| compound | space group | case | method | remark | result | measured |
|---|---|---|---|---|---|---|
| AuCuRh2Ta2 | P4mm, no. 99 | SL with (m, n) = (2, 2) | GGA-PBEsol | - | average DOS within approximately ±0.4 eV of the Fermi level 0.613 states/eV per atom | - |
| AsSe3Sn | - | free-standing 2D crystal, bilayer, parallel stacking, Se above subsurface Se | r²SCAN+D3(BJ) | - | a 3.849 Å; mean nearest-neighbour (NN) spacing 2.702 Å; vertical height h between the lowest and highest atoms 16.09 Å; interlayer separation d (center to center) 9.485 Å | - |
| NbS2H | - | sheet | HSE06+D3 | - | electron affinity (EA) 3.95 eV | - |
| argutite (GeO2) | - | - | rigid-ion Morse (force field) | - | volume 9.4 Å³/atom | volume = 9.21 Å³/atom (diffraction) |
| Br2Cl2MnRb2 | Cmm2, no. 35 | SL with (m, n) = (2, 2) | r²SCAN | not the ground state | total magnetic moment per atom 0.71 μ_B/atom | - |
| FeIrRh6 | P-6m2, no. 187 | SL with (m, n) = (1, 1) | WC | doubtful: it includes the strain energy of another functional's geometry | heat of formation -0.02 eV/atom | - |
| CoFeGe2Mn4 | P-4m2, no. 115 | SL with (m, n) = (2, 2) | GGA-PBEsol | doubtful | density ρ 8.864 g cm⁻³; mean nearest-neighbour (NN) spacing 2.439 Å; a 3.988 Å; lattice constant c 11.30 Å; mean Co–neighbor distance (8 nearest neighbors) 2.449 Å; mean Fe–neighbor distance (8 nearest neighbors) 2.439 Å | - |
| rutile O2Sn | - | - | SCAN | - | directionally averaged hole effective mass (harmonic mean) 1.408 m_0 | - |
| Ag2CuNi | Cmm2 | 2 + 2 superlattice | WC | - | heat of formation 0.15 eV/atom | - |
| herzenbergite (SSn) | - | - | r²SCAN | doubtful: it includes the strain energy of another functional's geometry | heat of formation -0.50 eV/atom | formation enthalpy = -105 kJ/mol |
| CrW3 | Immm | - | SevenNet-0 (machine-learned potential) | - | B_0 293 GPa | - |
| CuMnNaSeTe | P3m1, no. 156 | SL with (m, n) = (2, 2) | BEEF-vdW | - | heat of formation -0.50 eV/atom | - |
| PbRh5 | Cmmm, no. 65 | - | PET-OMat-S (machine-learned potential) | - | volume 15.5 Å³/atom | - |
| AlCo2Si2 | P-3m1, no. 164 | - | v2-sregTM | - | average DOS within approximately ±0.4 eV of the Fermi level 0.337 states/eV per atom | - |
| Ti2GaGe | P63/mmc | - | r²SCAN | - | density ρ 5.591 g cm⁻³; mean nearest-neighbour (NN) spacing 2.578 Å; a 3.477 Å; lattice constant c 13.51 Å; mean Ge–neighbor distance (6 nearest neighbors) 2.531 Å | - |
| BiBr2SbSr4 | P21/m, no. 11 | SL with (m, n) = (2, 2) | r²SCAN | - | conduction-band effective mass 0.25 m_0 | - |
| AsGa2In2P2Sb | C2, no. 5 | SL with (m, n) = (3, 3) | HSE | - | heat of formation -0.33 eV/atom | - |
| AgAuGa2S4 | P2221, no. 17 | SL with (m, n) = (2, 2) | PET-MAD-S 1.6 (machine-learned potential) | - | volume 21.5 Å³/atom | - |
| AlMg4Y6Zn | P2/m, no. 10 | SL with (m, n) = (1, 1) | GGA-PBEsol | - | volume 24.9 Å³/atom | - |
| Fe2GePdPtSi | P4mm, no. 99 | SL with (m, n) = (1, 1) | WC | - | heat of formation -0.36 eV/atom | - |
| BaGaPtSn2 | I4mm, no. 107 | - | r²SCAN+SOC | - | average DOS within approximately ±0.4 eV of the Fermi level 0.358 states/eV per atom | - |
| AlGaN2 | P3m1, no. 156 | SL with (m, n) = (2, 2) | r²SCAN | - | volume 10.9 Å³/atom | - |
| NbRu | P4/mmm | - | HSE | - | calculated VBM–CBM gap 0.00 eV | - |
| CdN2Sn | I-42d, no. 122 | - | SevenNet-l3i5 (machine-learned potential) | - | heat of formation 0.20 eV/atom | - |